Formula & Symmetry & System & Theory & Remark & Result & lab value \\
\hline
CaGeO3 perovskite & Pnma & - & DSH & - & computed widest band gap in the vicinity of the Fermi level 5.242 eV; computed electronic gap between occupied and empty levels 5.242 eV & - \\
Ga7P2As4Sb & R3m & - & HISS & - & computed widest band gap in the vicinity of the Fermi level 0.854 eV; computed electronic gap between occupied and empty levels 0.854 eV & - \\
K4Ta3BiO12 (potassium tantalum bismuth oxide) & Im-3m & Ti_Ta, 1 in 6 & HSE & doubtful: the moment doesn't fit the electron count, so bands are partly filled on this k-mesh & computed widest band gap in the vicinity of the Fermi level 1.934 eV; computed electronic gap between occupied and empty levels 0.000 eV; total magnetic moment per cell 0.500 μ_B; largest single-site spin moment (m_max) 0.066 μ_B & - \\
SrNi2V2O8 & R-3 & - & HSE & - & computed widest band gap in the vicinity of the Fermi level 4.059 eV; computed electronic gap between occupied and empty levels 4.059 eV; largest single-site spin moment (m_max) 1.717 μ_B & - \\
NaCa2TlI6 (sodium calcium thallium iodide) & Amm2 & Te_I (site 1 of 4), 1 in 18 & HSE03 & - & computed widest band gap in the vicinity of the Fermi level 2.714 eV; computed electronic gap between occupied and empty levels 0.863 eV; total magnetic moment per cell 1 μ_B; largest single-site spin moment (m_max) 0.453 μ_B & - \\
Ga8P3As5 & P2 & As_i^0, 32-atom cell & evGW0@r²SCAN & - & computed widest band gap in the vicinity of the Fermi level 0.498 eV; computed electronic gap between occupied and empty levels 0.391 eV & - \\
Sr2SnO4 (strontium tin oxide) & Cmce & Ir_Sn, 1 in 4 & HISS & - & computed widest band gap in the vicinity of the Fermi level 2.600 eV; computed electronic gap between occupied and empty levels 2.600 eV; total magnetic moment per cell 1 μ_B; largest single-site spin moment (m_max) 0.627 μ_B & undoped Sr2SnO4 (Cmce): optical gap = 4.6 eV (roughly, at an unstated temperature, by optical absorption) \\
RbFeS2O8 & P-3 & - & r²SCAN+rVV10 & not the ground state & computed widest band gap in the vicinity of the Fermi level 2.032 eV; computed electronic gap between occupied and empty levels 2.032 eV & - \\
AgCu2PS4 & Pmn21 & Sb substituting for S (site 1 of 3), 1 in 16 & r²SCAN+D3(BJ)-ATM & - & computed widest band gap in the vicinity of the Fermi level 0.781 eV; computed electronic gap between occupied and empty levels 0.000 eV & - \\
In4Ga3BP8 & P2 & Pb_Ga (site 2 of 3), 1 in 6 & GGA-PBEsol & - & computed widest band gap in the vicinity of the Fermi level 0.409 eV; computed electronic gap between occupied and empty levels 0.000 eV & - \\
HfSn2GeO8 & P-4m2 & N_O (next to 1 Hf and 2 Sn), 1 in 16 & HSE & - & computed widest band gap in the vicinity of the Fermi level 2.662 eV; computed electronic gap between occupied and empty levels 2.662 eV; total magnetic moment per cell 1 μ_B; largest single-site spin moment (m_max) 0.595 μ_B & - \\
ScCu4In3O8 (scandium copper indium oxide) & P2/m & S_O (site 2 of 4), 1 in 16 & vdW-DF-cx & - & computed widest band gap in the vicinity of the Fermi level 0.491 eV; computed electronic gap between occupied and empty levels 0.491 eV & - \\
tetragonal PbTiO3 & P4mm & - & LDA+U & - & computed widest band gap in the vicinity of the Fermi level 1.840 eV; computed electronic gap between occupied and empty levels 1.840 eV & - \\
Sn3SeTe2 & P-3m1 & S_Se, 1 in 4 & HSE & doubtful: the cells may differ in a second way, such as a distortion that only some of them made, so their differences needn't come from the stated change & computed widest band gap in the vicinity of the Fermi level 0.370 eV; computed electronic gap between occupied and empty levels 0.370 eV & - \\
ZrTeS4 & Pmn21 & As_S (site 1 of 4), 1 in 16 & HSE06+D3(BJ) & - & computed widest band gap in the vicinity of the Fermi level 1.163 eV; computed electronic gap between occupied and empty levels 0.000 eV & - \\
VBr2 (vanadium bromide) & P-3m1 & Va_Br^0, 27-atom cell & r²SCAN+D3(BJ) & not the ground state & computed widest band gap in the vicinity of the Fermi level 1.521 eV; computed electronic gap between occupied and empty levels 1.521 eV & - \\